Q: What does r2SCAN+D3(BJ) give for SnGeSSe3 (space group Pm)?
A: The E_f is -0.32 eV per atom.

Task: estimate the SevenNet-l3i5+D3(BJ) (machine-learned potential) result for InAlTe3 (space group Cmc21) (remark: without LO-TO splitting).
Answer: top zone-centre optical mode 327 cm⁻¹

Q: What does DFT (PBEsol) give for PtNi (space group R-3m, no. 166) (remark: without LO-TO splitting)?
A: The top zone-centre optical mode is 261 cm⁻¹.

Q: What does SCAN+rVV10 give for FeCeGe3 (space group I4mm, no. 107) (5 GPa)?
A: The V/N is 16.8 Å^3/atom.

Q: What does DFT (PBEsol) give for La2GaAl2Ge (space group P-6m2)?
A: The in-plane ρ_0 × λ (⊥ c) is 18.51 10⁻¹⁶ Ω m², the c-axis resistivity scaling figure of merit (ρ_0λ) is 25.51 10⁻¹⁶ Ω m², the Poisson's ratio (Hill) is 0.201, the polycrystalline longitudinal elastic wave velocity v_l is 5.136 km/s, the polycrystalline shear wave velocity is 3.143 km/s and the Debye temperature derived from elastic moduli is 361.8 K.

Q: What does HSE06 hybrid DFT give for SnInRh (space group Ima2, no. 46)?
A: The E_f is -0.51 eV per atom.

Task: estimate the r2SCAN+D3(BJ) result for InGa3Te2S2 (space group P3m1) (at 1.5 GPa).
Answer: lowest optical-branch frequency at the BZ center (negative for an imaginary mode) 25.18 cm⁻¹

Task: estimate the r2SCAN meta-GGA result for In3AlN2PAs (space group P1, no. 1) ([001] axis strained uniaxially by -1%).
Answer: strain energy E_s 0.739 meV per atom and stress along the uniaxial loading direction (positive for tension) -1.239 GPa

Task: estimate the PET-MAD-S 1.6 (machine-learned potential) result for ordered Cd0.4Zn0.6 (space group P-3m1, no. 164) (remark: without LO-TO splitting).
Answer: top zone-centre optical mode 192 cm⁻¹

Task: estimate the DFT (PBEsol) result for ordered GaAs0.8Sb0.2 (space group I-4m2, no. 119).
Answer: lowest optical-branch frequency at the BZ center (negative for an imaginary mode) 48.21 cm⁻¹, average lattice thermal conductivity at 300 K 19.34 W/(m·K), lattice thermal conductivity perpendicular to the c axis at 300 K 22.05 W/(m·K) and average κ_L at 300 K (isotopically pure) 19.65 W/(m·K)

Task: estimate the DFT-LDA result for AsSI (space group C2/m).
Answer: E_f -0.40 eV per atom

Q: What does DFT (PBEsol) give for FrCs4HBr4 (space group I4/m)?
A: The E_f is -1.53 eV per atom.

Q: What does HSE06 hybrid DFT give for ZrTaRu2 (space group Fm-3m) (remark: without LO-TO splitting)?
A: The top zone-centre optical mode is 219 cm⁻¹.

Task: estimate the DFT (PBEsol) result for Cu3TaSe4 (space group P-43m).
Answer: incompressibility 77 GPa

Task: estimate the r2SCAN meta-GGA result for KTlS (space group P3m1).
Answer: ε_s 9.5

Q: What does r2SCAN meta-GGA give for BaRbAs (space group P6_3/mmc, no. 194)?
A: The computed minimum direct band gap is 1.200 eV.

Task: estimate the TASK result for RbK2NbO4 (space group I-42m).
Answer: computed electronic band gap 6.50 eV

Q: What does HSEsol give for CaSnCl4 (space group C2/m)?
A: The computed minimum direct band gap is 3.853 eV.

Task: estimate the HISS+SOC result for InGaAsSb (space group P4mm) (+0.75% biaxial strain in the (001) plane).
Answer: DOS near E_F (about ±0.2 eV) 0.288 states/eV per atom, average v_F 9.526 10⁵ m/s, strain energy E_s 0.945 meV per atom and average in-plane normal stress (+ tensile, − compressive) 0.797 GPa

Task: estimate the r2SCAN meta-GGA result for Zr4InN2S (space group P-6m2) (on the lattice of Zr4InC2S).
Answer: DOS near E_F (about ±0.2 eV) 0.414 states/eV per atom

Task: estimate the r2SCAN+D4 result for gallium nitride (space group R3m, no. 160) (2.5 GPa).
Answer: ε_∞ (isotropic average) 5.422, directionally averaged long-wavelength refractive index 2.329 and signed birefringence (n_ε − n_ω) 0.015
When GaN (P63mc) at ambient pressure is measured, the refractive index is 2.29 (300 K, infrared). When GaN (hexagonal, P63mc) at ambient pressure is measured, the electronic permittivity is 5.35 (298 K).

Q: What does DFT (PBEsol) give for ordered Si0.5Ge0.375Sn0.125 (space group R3m, no. 160) (remark: without LO-TO splitting)?
A: The top zone-centre optical mode is 458 cm⁻¹.

Q: What does r2SCAN meta-GGA give for MnNaSe2 (space group I-4m2, no. 119)?
A: The lowest optical-branch frequency at the BZ center (negative for an imaginary mode) is 62.47 cm⁻¹.

Task: estimate the HSE06 hybrid DFT result for ordered CdS0.5Se0.5 (space group I4_1/amd, no. 141) ((001)-plane biaxial strain: +0.75%).
Answer: computed minimum direct band gap 1.421 eV, strain energy E_s 0.951 meV per atom and average in-plane normal stress (+ tensile, − compressive) 0.929 GPa

Task: estimate the HSE06 hybrid DFT result for lanthanum indate (space group P6_3/mmc, no. 194) ((0001) in-plane biaxial strain of +2.4%, no out-of-plane cell relaxation).
Answer: average nearest-neighbour interatomic distance 2.196 Å, minimum first-shell distance around In 2.083 Å and longest In–X distance (X = first-shell neighbor) 2.260 Å

Q: What does r2SCAN meta-GGA give for ordered Ga0.25Al0.75N (space group R3m, no. 160) ((0001)-plane biaxial strain: +1%)?
A: The computed minimum direct band gap is 3.610 eV.
As measured, Ga0.25Al0.75N (alloy, wurtzite, P63mc) has a band gap of 5.25 eV (film, 300 K, deep-UV photoluminescence).

Q: What does evGW@r2SCAN give for strontium selenate (space group I4_1/amd, no. 141)?
A: The computed electronic band gap is 8.10 eV.

Q: What does DD-RSH-CAM give for β-gallium selenide ((10-10) in-plane biaxial strain of +2%, no out-of-plane cell relaxation)?
A: The computed electronic band gap is 2.27 eV.
In experiments on unstrained GaSe (P63/mmc), the band gap is 2.0 eV.

Task: estimate the vdW-DF3-opt1 result for AgZn5 (space group P4/mmm, no. 123) (remark: without LO-TO splitting).
Answer: top zone-centre optical mode 180 cm⁻¹

Task: estimate the r2SCAN meta-GGA result for ordered AgGa0.5Al0.5O2 (space group P-3m1, no. 164).
Answer: computed electronic band gap 1.48 eV

Task: estimate the DFT (PBEsol) result for Fe2CaSi2 (space group I4/mmm, no. 139) ([100] axis strained uniaxially by -2%).
Answer: DOS near E_F (about ±0.2 eV) 0.813 states/eV per atom, degree of spin polarisation around E_F -45.94 %, largest local spin magnetic moment μ_spin 0.807 μ_B, strain energy E_s 2.990 meV per atom and stress along the uniaxial loading direction (positive for tension) -2.980 GPa

Q: What does DFT (PBEsol) give for V2HfC (space group Cmmm, no. 65) (with the lattice vectors of HfTi2C)?
A: The net magnetization is 0.03 μB per atom.